Within r2SCAN, KAu2Bi2 (I4/mmm) (nonmagnetic calculation) is found to have a volume of 30 Å³/atom.
Within r2SCAN, palmierite-type Sr3V2O8 is found to have a mass per unit volume of 4.48 g cm⁻³, a formation energy ΔEcp relative to the most competing phases of -89 meV per atom and a cohesive energy (E_coh) of 5.99 eV per atom.
Rh2CoSn (I4/mmm) was studied in r2SCAN, where its volume equals 15 Å³/atom.
Within r²SCANh, BiIn8Ga16Al7O48 (C2) is found to have a ΔEf of -2.2 eV per atom.
rhombohedral NdOF (R-3m) was studied in HSE06 (remark: 4f levels left out), where its calculated band gap equals 6.0 eV.
Within r2SCAN, the Ba3LaO4 (001) surface (C2/m) is found to have an E_vac − EF of 2.6 eV.
CaAuBi (F-43m) was studied in r²SCAN+rVV10, where its volume equals 27 Å³/atom. In experiments on it, the volume is 26.80 Å³/atom (diffraction).
Within HSE06, Mg2Cd2Te3Se (P-4m2) is found to have a calculated minimum vertical gap between the valence and conduction bands of 2.09 eV and a calculated band-gap energy (incl. SOC) of 1.81 eV.
PbCd16Zn7Se16S8 (Pm) was studied in HSEsol, where its calculated band-gap energy (incl. SOC) equals 1.48 eV, its mass per unit volume equals 5.45 g cm⁻³ and its formation energy ΔEcp relative to the most competing phases equals 42 meV per atom.
Within the study of a defect (r²SCAN, against HSE06's band edges), a Mg_i center in Al4GeO8 (C2/m) is found to have an E_form (mid-gap Fermi level, growth conditions favoring the defect) of 1.55 eV and a ΔEf of the interstitial (EF at mid-gap, μ of the pure element) of -1.91 eV.
Within HSE06, BaP10 (Cmc21) is found to have a calculated band gap of 2.0 eV.
Within r2SCAN, MgPt5Ge (P4/mmm) is found to have a ΔEf of -0.5 eV per atom.
Sr2InGe3 (P3m1) was studied in r2SCAN, where its volume equals 27 Å³/atom.
Within r2SCAN, Rh5Ga6 (Immm) is found to have a shear modulus μ of 74 GPa and a Young modulus of 196 GPa.
Ca2Ga2GeO7 (P21) was studied in a hybrid's calculation of manganese's light (HSE06 ΔSCF on r²SCAN+U's structure, scaled to measurement), where its Mn²⁺ emission energy equals 1.854 eV.
orthorhombic perovskite BiInO3 (Pna21) was studied in DD-RSH-CAM with spin-orbit coupling, where its calculated energy by which the lowest direct gap exceeds the band gap with the DD-RSH-CAM functional equals 0.10 eV.